Computed values

formula	symmetry	system	functional	remark	result	expt.
La3In4Ga	I4/mcm, No. 140	-	revPBE	-	DOS near EF (about ±0.4 eV) 0.692 states/eV per atom	-
rock-salt SnTe (0 0 1) surface	-	d_slab = 9.4 Å	SevenNet-l3i5 (machine-learned potential)	-	E_surf 0.20 J/m^2	-
Co3AlFe2	P-3m1	-	GGA-PBEsol	-	magnetic moment 1.61 μB per atom	-
Ni2B	I4/mcm	(101) surface, 8.0 Å film	GGA-PBEsol	-	vacuum work function 4.96 eV	-
pyrite-type CoSe2	-	-	GGA-PBEsol	-	DOS near EF (about ±0.4 eV) 0.662 states/eV per atom; spin polarisation of the electronic states near the Fermi level 5.78 %; highest spin magnetic moment among all atomic sites 0.516 Bohr magnetons	-
NiSi2 (1 1 1) surface	Fm-3m, No. 225	d_slab = 15.6 Å	SevenNet-0 (machine-learned potential)	-	E_surf 0.77 J/m^2	-
ZnSnO3	C2/m	(001) surface, 17.7 Å film	GGA-PBEsol	-	calculated lowest direct bandgap 1.350 eV	bulk ZnSnO3 (R-3): optical gap 3.7 eV (at an unstated temperature, by optical absorption)
Pb5S4Te (1 1 0) surface	I4/m, No. 87	d_slab = 6.7 Å	GGA-PBEsol	-	calculated lowest direct bandgap 0.780 eV	-
HfTi2VO8	Cmmm, No. 65	-	MS2	doubtful	DOS near EF (about ±0.4 eV) 0.209 states/eV per atom; spin polarisation of the electronic states near the Fermi level 99.93 %	-
IrCoCu2Al4	Cmm2, No. 35	neutral Al on the Co site, 32-atom simulation cell, with respect to the elemental phases	GGA-PBE	-	formation energy E_f 2.99 eV	-
TiO	P-62m	-	GGA-PBEsol	-	volume 10.1 A^3/atom	TiO (Fm-3m): volume 9.11 Å³/atom (diffraction)
Mg3SSeTe (11-20) surface	P3m1, No. 156	d_slab = 6.4 Å	GGA-PBE	-	average nearest-neighbor distance 2.512 angstrom; film thickness (nucleus to nucleus) 5.044 angstrom; minimum atomic pair distance r_min 2.377 angstrom	-
trigonal Te	P3121	(0001) surface, 9.9 Å film	DFT-LDA	-	vacuum work function 4.63 eV	Te (hexagonal, P3121): work function 4.95 eV
NbMo3Se8	Pmm2, No. 25	-	GFN1-xTB (tight binding)	-	DOS near EF (about ±0.4 eV) 0.319 states/eV per atom	-
MgCd2PAs (11-20) surface	P3m1, No. 156	d_slab = 8.4 Å	HSE06@PBE	-	ionization potential 4.74 eV	-
TaRu2Al	P4/mmm	-	GGA-PBE	doubtful	DOS near EF (about ±0.2 eV) 0.232 states/eV per atom	-
In2GaAlP4 (0 1 0) surface	Cm, No. 8	d_slab = 8.0 Å	GGA-PBE	-	E_vac − E_CBM 3.66 eV	-
α-GeSe	Pnma	sheet, 3 layers	LAK	-	calculated lowest direct bandgap 1.343 eV	GeSe (Pnma): smallest direct gap 1.52 eV (nanostructure, 4 layers, diffuse reflectance)
rhombohedral CrCl3	-	2D slab, 2-layer-thick film	DFT-LDA	-	E_vac − E_CBM 5.15 eV	-
zinc-blende SiGe	-	Sn incorporated on the Si sublattice, 1 in every 16 substituted	GGA-PBEsol	-	energy of substitution 0.23 eV	-
HfSnSSe3	P3m1, No. 156	As incorporated on the S sublattice, 1 in every 4 substituted	revPBE	doubtful: the moment doesn't fit the electron count, so bands are partly filled on this k-mesh	M_tot per cell 0.886 Bohr magnetons; highest spin magnetic moment among all atomic sites 0.114 Bohr magnetons	-
In3Ga2Sb5	C2	(100) surface, 20.1 Å film	GGA-PBE	-	calculated lowest direct bandgap 0.660 eV	-
SnGeSi4 (0 1 0) surface	Cm, No. 8	6.0 Å thick hydrogen-passivated film	GGA-PBEsol	-	ionization potential 4.77 eV	-
C	Fd-3m	N substituting for C, 6.25% N	GGA-PBEsol	-	a-axis lattice constant 3.568 angstrom; avg. dopant–NN distance (4 neighbors) 1.603 angstrom; per-atom volume change ΔV/V0 1.162 %	-